First-principles data

UNi3B2 (P6/mmm) by r²SCAN → volume 11.1 Å³ per atom
δ-TaNi3 by r²SCAN → volume 12.0 Å³ per atom [expt.: volume 12.34 Å³/atom (diffraction)]
SrNi5GeSi2 (Cmcm) by r²SCAN → volume 14.3 Å³ per atom
K2NiAs2 (Cmcm) by PBE → volume 27.3 Å³ per atom [expt.: volume 26.32 Å³/atom (diffraction)]
bismuth manganite (BiMnO3) (Cc) by r2SCAN+U+rVV10 → volume 12.2 Å³ per atom
CaNiGeH (P4/nmm) by PBE → volume 15.5 Å³ per atom [expt.: volume 15.52 Å³/atom (diffraction)]
Fe8As (I4/mmm) by r²SCAN → volume 12.2 Å³ per atom
Cs3(SeO4)F (P-43m) by r2SCAN+rVV10 → volume 23.9 Å³ per atom
SrLaTiMoO6 (P21) by r²SCAN → volume 12.6 Å³ per atom
Na3AuS2 (Ibam) by r²SCAN → volume 22.8 Å³ per atom [expt.: Na3AuS2 (R-3c): volume 23.31 Å³/atom (diffraction)]
K2PdBi2 (Cmcm), no spin by PBE → volume 38.4 Å³ per atom
Zr2SnSi3O12 (I41/amd) by r²SCAN → volume 10.8 Å³ per atom
K2Pt3Se4 (Fmmm) by r²SCAN → volume 26.5 Å³ per atom
Na5Fe3O8 (P-1) by r2SCAN+U → volume 10.6 Å³ per atom
Rb3Mg2F7 (I4/mmm) by PBE → volume 15.8 Å³ per atom
LiPdSi (P4/nmm) by r²SCAN → volume 16.9 Å³ per atom
Cs2SnOSe2 (C2/m) by r2SCAN+rVV10 → volume 35.3 Å³ per atom
Ca2Mn3O8 (C2/m) by PBE → volume 11.7 Å³ per atom [expt.: volume 11.53 Å³/atom (diffraction)]
lead aluminate (PbAl2O4) (I-4) by PBE → volume 15.4 Å³ per atom [expt.: PbAl2O4 (P1): volume 14.14 Å³/atom (diffraction)]
CsCd2Se3 (P1) by r2SCAN+rVV10 → volume 32.9 Å³ per atom
CsGa(CN2)2 (I4/mcm) by r2SCAN+rVV10 → volume 18.1 Å³ per atom
PbAl2O(BO3)2 (R32) by HSE06 → volume 14.2 Å³ per atom
Mg2Ag (Pnma) by PBE → volume 19.9 Å³ per atom
Sc2Co3Sb2 (R3m) by PBE → volume 16.4 Å³ per atom
K2RhO3 (Cmcm) by r²SCAN → volume 16.5 Å³ per atom
Re3C (P-3m1) by r²SCAN → volume 12.3 Å³ per atom
CsNaCo4As4 (Amm2) by r²SCAN → volume 19.7 Å³ per atom
FeCrO3 (P21/c) by r2SCAN+U → volume 9.9 Å³ per atom
KAuS (Cmcm) by rev-vdW-DF2 → volume 27.1 Å³ per atom [expt.: volume 26.89 Å³/atom (diffraction)]
Be2B2PN5 (C2) by r²SCAN → volume 7.0 Å³ per atom
cobalt monofluoride (CoF) (Fm-3m) by r2SCAN+U → volume 11.3 Å³ per atom
VCr2GeB4 (Pmmm) by r²SCAN → volume 8.8 Å³ per atom